First-principles data

We ran vdW-DF2 on Mo2SSe3 (space group P3m1, trigonal) and found that its calculated largest spacing between adjacent energy levels near the Fermi level is 0.692 eV and its calculated energy of the lowest unoccupied state relative to the highest occupied state is 0.692 eV.

When CsGaS2-mC16 is calculated with PBE+D3(BJ), the volume is 31.4 A^3/atom. In the lab, it shows a volume of 30.83 Å³/atom (diffraction).

We ran optB88-vdW on ScIn2Al3N6 (space group P31m) and found that its formation energy referenced to the P3m1 phases of InAlN2 and ScAlN2 is -2.388 meV per atom.

When the (001) surface plane of Ge (H-terminated 17.3 Å slab) is calculated with PBEsol, the electron affinity χ is 4.07 eV.

We ran PBEsol on Ge5Sn3 (space group R3m, rhombohedral) and found that its density of electronic states g(E) within roughly 0.4 eV on either side of the Fermi level is 0.095 states/eV per atom.

We ran PET-OMat-S+D3(BJ) (machine-learned potential) on AgBr4In (space group P21/c, monoclinic) and found that its enthalpy of formation is -0.88 eV/atom.

We ran LDA on As2PbSi (space group R3m, rhombohedral) (remark: doubtful: it includes the strain energy of another functional's geometry) and found that its enthalpy of formation is 0.14 eV/atom.

When a neutral Nb vacancy (VNb) in Ge2Nb (space group P3212, trigonal) (27-atom supercell, Nb-rich conditions) is calculated with PBEsol, the formation energy is 2.94 eV.

When substitutional Se on the S site (SeS) in Hf2S (space group P63/mmc, hexagonal) (1/8 substitution) is calculated with optB88-vdW (remark: doubtful: it includes the strain energy of another functional's geometry), the ΔE_sub is 1.06 eV.

We ran GFN1-xTB (tight binding) on C6Si5Sn (space group Pm, monoclinic) and found that its hole effective mass (harmonic mean over directions) is 0.894 m_e, its G_Hill is 124.2 GPa, its E_VRH is 307.8 GPa and its maximum zone-centre vibrational frequency of the computational cell is 834.9 1/cm.

When a 2D slab of hexagonal GaS (3-layer stack) is calculated with HSE06@PBE, the calculated E_gap is 2.60 eV. In the lab, GaS (beta-GaS, hexagonal layered, P63/mmc) shows a band gap of 2.44 eV (few layers, 10.3 nm, spectroscopic imaging ellipsometry).

We ran r2SCAN on GeHf3O16Si4 (space group P1, triclinic) and found that its enthalpy of formation is -3.00 eV/atom.

We ran PBEsol on a film with its surfaces parallel to the (110) planes of Ga2NbSc (approximately 8 Å thick, with Ti on the outermost Nb sites) and found that its calculated E_gap is 0.00 eV.

We ran PBE+D3(BJ)+SOC on the (110) surface plane of B3 MgSe (10.5 Å thick film) and found that its IP is 6.12 eV.

When substitutional Cd on the Ga site (CdGa) in GaInO4Zn (space group R3m, rhombohedral) (1/4 substitution) is calculated with optB88-vdW, the net μ_spin per cell is 0.917 μ_B and the largest atomic spin magnetic moment is 0.187 μ_B.

We ran CHGNet 0.3.0 (machine-learned potential) on the (10-10) surface plane of L1₁-ordered CuPt (6.2 Å thick film) and found that its E_surf is 1.18 J m⁻².